First-principles data

Calculations on KF (Pm-3m) with r²SCAN+rVV10 (remark: without LO-TO splitting) yield a highest-frequency Γ mode without LO–TO splitting of 178 cm-1. When KF (Fm-3m) is measured, the highest zone-centre phonon is 185.8 cm⁻¹.